Mg6S5Se (space group C2/m, no. 12) by GGA-PBEsol → mean atomic volume 17.8 Å3/atom
GeH3BCl5PSi (space group P2_1/m, no. 11), external pressure of 1 GPa by r2SCAN+D3(BJ) → mean atomic volume 21.5 Å3/atom
SnCdPb6Se8 (space group P2/m, no. 10), -0.5% axial strain in the [100] direction by BEEF-vdW → mean atomic volume 29.8 Å3/atom
SbNbO4 (space group Cmc2_1, no. 36) by PET-OMAD-S (machine-learned potential) → mean atomic volume 13.8 Å3/atom; vs experiment: SbNbO4 (Pna21): volume = 13.47 Å³/atom (diffraction)